Calculated properties

MACE-MPA-0 (machine-learned potential) predicts that Ag2HgSiS3Se (Cm) has a bulk modulus of 47 GPa. PET-OMat-S (machine-learned potential) predicts that NbLi7 (Fm-3m) (remark: doubtful: the cell is unstable against strain in DFT) has a bulk modulus of 23 GPa. MACE-MPA-0 (machine-learned potential) gives Mg₆S₅Se (C2/m, No. 12) a bulk modulus of 73 GPa. EAM (force field) predicts that ordered TaW₀.₂Mo₀.₈ (P4/mmm, No. 123) has a bulk modulus of 222 GPa. rVV10 predicts that FePdPt₂ (Pmmm, No. 47) has a bulk modulus of 195 GPa. PET-OMat-S (machine-learned potential) predicts that ordered GaP₀.₂₅As₀.₂₅Sb₀.₅ (Cm, No. 8) has a bulk modulus of 53 GPa. PET-OMat-S (machine-learned potential) gives Ru3Ir2PdNi6 (Pmm2) a bulk modulus of 229 GPa. PET-OMat-S (machine-learned potential) predicts that CdS (R3m) has a bulk modulus of 53 GPa. In the lab, CdS (P63mc) shows a bulk modulus of 62 GPa. GGA-PBEsol gives BaBiHZn (P3m1, No. 156) a bulk modulus of 42 GPa. MACE-MPA-0 (machine-learned potential) predicts that CoMoPt (P2₁/m, No. 11) has a bulk modulus of 253 GPa. GGA-PBEsol gives Pb₄ScTiZr₄ (P4/m, No. 83) a bulk modulus of 100 GPa. SOGGA predicts that Al₅As₄InSb₂ (P3m1, No. 156) has a bulk modulus of 62 GPa. PET-OMAD-S (machine-learned potential) predicts that Hf₅Ru₃ (P4/mmm, No. 123) has a bulk modulus of 152 GPa. GGA-PBEsol predicts that cubic NaTaO3 (Pm-3m) has a bulk modulus of 206 GPa. r²SCAN gives C₄Nb₂SiTi (P3m1, No. 156) a bulk modulus of 193 GPa. PET-OMat-S (machine-learned potential) gives Co₂CuZr₂ (C2/c, No. 15) a bulk modulus of 139 GPa.